LiPN2 [I-42d]
functional: HSE06@PBE
calculated bandgap energy: 5.11 eV

cubic BN
functional: PBE0@PBE
calculated bandgap energy: 6.49 eV
expt.: band gap 6.27 eV (β, indirect)

zinc-blende GaAs [F-43m], at 8 GPa
functional: GW (G₀W₀@PBE)
calculated bandgap energy: 1.74 eV
expt.: GaAs (zincblende, F-43m) at ambient pressure: band gap 1.42 eV (297 K, earlier measurement quoted from literature)

rutile SnO2
functional: DFT-PBE
calculated bandgap energy: 1.04 eV
expt.: band gap 3.59 eV (rutile)

BaB6 [Pm-3m], on the lattice of CaB6
functional: DFT-PBEsol
calculated bandgap energy: 0.00 eV

Ga2Nb [P6/mmm]
functional: DFT-PBEsol
calculated bandgap energy: 0.00 eV

GaBP2 [P-4m2]
functional: GW (G₀W₀@PBE)
calculated bandgap energy: 1.10 eV

wurtzite GaN [P63mc], at 6 GPa
functional: DFT-PBEsol
calculated bandgap energy: 2.09 eV
expt.: GaN (P63mc) at ambient pressure: band gap 3.44 eV (direct)